With DFT (r2SCAN), we obtain for a (0001) slab of hexagonal Co$_3$Ni intermetallic in P6$_3$/mmc a surface energy of 2.35 J/m².

With phonons alone in PBEsol, with the spins held in order, at 300 K, we obtain for cubic Fe$_3$Pt intermetallic in Fm-3m a phonon-limited resistivity at 300 K of 3.67 μΩ cm and a phonon-limited mean free path of electrons at 300 K of 48.2 nm.

With r²SCAN+U with the gap of HSE06, with independent particles, we obtain for cubic AgPb$_2$IO$_6$ in Pa-3 (gap: HSE06, wavelength: 193, period: 100, width: 30, height: 150) a film's refractive index n at 193 nm of 2.45 and a film's extinction coefficient k at 193 nm of 0.93.

Calculations on SnGe7Te8 in R3m with r²SCAN+rVV10 yield a static permittivity of 82.6.

With r²SCANh, we obtain for monoclinic Rb$_4$NaLu$_3$Ta$_2$O$_{12}$ in P2$_1$ an electronic permittivity of 3.13, a lowest optical vibration at Γ of 20 cm⁻¹ and a highest vibration at Γ, with the longitudinal shift of 728 cm⁻¹.

Calculations on orthorhombic cadmium platinum oxide CdPt$_3$O$_6$ in Cmmm with DFT (r2SCAN) yield a bulk modulus of 220 GPa.

With DFT (r2SCAN), we obtain for hexagonal BaLaY$_3$Si$_3$O$_{13}$ in P6$_3$ a volume of 13.2 Å³ per atom.

With DFT (r2SCAN), we obtain for WO3 in P63 a density of 6.44 g/cm³, an energy above competing phases of 11 meV/atom and a cohesive energy of 6.43 eV/atom. When WO3 (P21/c) is measured, the density is 7.16 g/cm³ (specific gravity) and the cohesive energy is 2439.8 kJ/mol, or 6.3217 eV per atom (standard enthalpy of atomisation at 298 K).

With DFT (PBEsol), we obtain for LaFe6Pd2TlSb24 in Fd-3 a density of 8.31 g/cm³ and an energy above competing phases of -16 meV/atom.

Calculations on BeSiO3 in Ibam with DD-RSH-CAM yield a computed band gap of 10.34 eV.

Calculations on tetragonal Hg$_2$SeS in I-42d with DFT (r2SCAN) yield an energy of formation of -0.22 eV per atom.

Calculations on (SF3)(BF4) in P63mc with hybrid DFT (HSE06) yield a computed band gap of 7.94 eV.

With Meep, on r²SCAN, we obtain for trigonal gallium bismuth antimonide Ga$_2$BiSb$_2$ in P3m1 (gap: HSE06, wavelength: 365, period: 100, width: 30, height: 150) a wire-grid extinction ratio at 365 nm of 40.8 dB and a wire-grid transmittance at 365 nm of 63 %.

Calculations on Ti7Pd9Sb9 in C2 with DFT (r2SCAN) yield a shear modulus of 39 GPa and a Young's modulus of 105 GPa.

Calculations on monoclinic gallium niobium oxide GaNbO$_4$ in C2/m with DFT (r2SCAN) yield a volume of 12.4 Å³ per atom. As measured, GaNbO4 (C2) has a volume of 12.59 Å³/atom (diffraction).

Calculations on a (01-18) slab of rhombohedral HfZrOsPdSb$_2$ in R3m with DFT (PBEsol) (remark: may be polar) yield a surface energy of 1.79 J/m².

With r²SCAN+rVV10, we obtain for rhombohedral sodium tantalum nitride Na$_2$TaN$_2$ in R-3m a contrast of the reflectance between polarisations at 1064 nm of 50 points.

With DFT (r2SCAN), we obtain for orthorhombic GeSeS in I2$_1$2$_1$2$_1$ a volume of 26.3 Å³ per atom.

Calculations on AgZnSi3AsP4 in P1 (temperature: 300, grain: 50) with hybrid DFT (HSE06) yield a lattice thermal conductivity in its best direction at 300 K by the Boltzmann equation in HSE06 of 11.66 W/(m K), a mean lattice thermal conductivity with one isotope of each element at 300 K by the Boltzmann equation in HSE06 of 11.21 W/(m K), a share of the heat-carrying phonons' scattering that is by four-phonon collisions at 300 K by the Boltzmann equation in HSE06 of 6.4 %, a free path beyond which half of the heat is carried at 300 K by the Boltzmann equation in HSE06 of 377.3 nm, a lattice thermal conductivity along a at 300 K by the Boltzmann equation in HSE06 of 10.67 W/(m K) and a lattice thermal conductivity along b at 300 K by the Boltzmann equation in HSE06 of 11.55 W/(m K).

With hybrid DFT (HSE06), we obtain for BeRe2O8 in P-3m1 a computed band gap of 5.01 eV.

Calculations on orthorhombic Fe$_2$Pd intermetallic in Immm with DFT (r2SCAN) yield a net moment of 2.13 μB per atom.

With r²SCAN+rVV10, we obtain for monoclinic InSb$_3$O$_6$ in P2$_1$ a volume of 16.8 Å³ per atom.

Calculations on cubic rubidium chromium nitride RbCrN$_2$ in Fd-3m (spin-orbit: if heavy) with DFT (r2SCAN) yield a logarithmic mean energy of the phonons that couple in r2SCAN, with any correction for spin-orbit coupling of 27.4 meV, a London penetration depth without defects in r2SCAN, with any correction for spin-orbit coupling of 72 nm, a coherence length without defects in r2SCAN, with any correction for spin-orbit coupling of 136 nm, a spread of the superconducting gap over the Fermi surface in r2SCAN, with any correction for spin-orbit coupling of 32 % and a product of λ and the phonons' mean square energy in r2SCAN, with any correction for spin-orbit coupling of 1341 meV².

With PET-OMAD, anharmonic (SCPH), on a structure that the potential relaxed and DFT didn't, we obtain for KIrSe2 in R-3m (temperature: 300) a lowest static frequency in the superlattice at 300 K by SCPH in a learned potential of 30 cm⁻¹, a static frequency of the softest mode that doubles the cell at 300 K by SCPH in a learned potential of 30 cm⁻¹, a static frequency of the lowest optical mode at Γ, if it's polar, at 300 K by SCPH in a learned potential of 95 cm⁻¹, an anharmonicity σ, with zero-point motion, at 300 K by SCPH in a learned potential of 0.20, a vibrational free energy at 300 K by SCPH in a learned potential of -27.9 meV per atom and a temperature from which it is stable by SCPH in a learned potential of 0.0 K.

Calculations on tetragonal BiB$_2$S$_4$ in P4/nnc with DFT (r2SCAN) yield a volume of 19.8 Å³ per atom.

Calculations on cubic NaCaHgBi intermetallic in F-43m (temperature: 300, carriers: holes, doping: 19) with DFT (r2SCAN) yield an electronic permittivity, as AMSET was given it of 26.8.

Calculations on orthorhombic cesium hafnium oxide Cs$_2$HfO$_3$ in Cmce with DFT (r2SCAN) yield a density of 5.53 g/cm³, an energy above competing phases of 77 meV/atom and a cohesive energy of 5.33 eV/atom.

With r²SCAN+rVV10, we obtain for orthorhombic lanthanum telluride LaTe$_3$ in Cmcm a bulk modulus of 42 GPa.

With DFT (r2SCAN), we obtain for trigonal Pt$_4$AgIn$_5$ intermetallic in P3m1 an energy of formation of -0.50 eV per atom.

With DFT (r2SCAN), we obtain for HfTaCN in P4/mmm a shear modulus of 196 GPa and a Young's modulus of 484 GPa.

Calculations on tetragonal lanthanum nickel carbide LaNiC in P4$_2$/mmc (compare: mixture) with DFT-LDA yield a volume in LDA of 16.38 Å³ per atom and a formation energy in LDA of -0.265 eV per atom.

With DFT (r2SCAN), we obtain for cubic SiOS in I-43m a net moment of 0.00 μB per atom.